DFT results

IrCoNi2Si4 (space group Pm), +2.4% biaxial strain in the (001) plane by GGA-PBEsol → longest distance from Si to its first shell of neighbours 2.775 Å, strain normal to the (001) plane -2.344 %
lutetium disilicide (LuSi2) (space group P6/mmm) by PBE+D3 → volume 17.7 Å³/atom; vs experiment: volume 16.44 Å³/atom (diffraction)
CoAg2Cu5 (space group P3m1), -2.25% uniaxial strain along [1-100], other dimensions held by GGA-PBE → density of states within about 0.2 eV of the Fermi level 0.483 states/eV per atom, spin polarisation near the Fermi level -35.48 %, largest spin moment on one atom 1.701 μB, energy relative to the unstrained cell 4.796 meV/atom, uniaxial stress, positive in tension -4.987 GPa
TaNb2N3 (space group Cm) by PET-MAD-S 1.6 (machine-learned potential) → volume 10.9 Å³/atom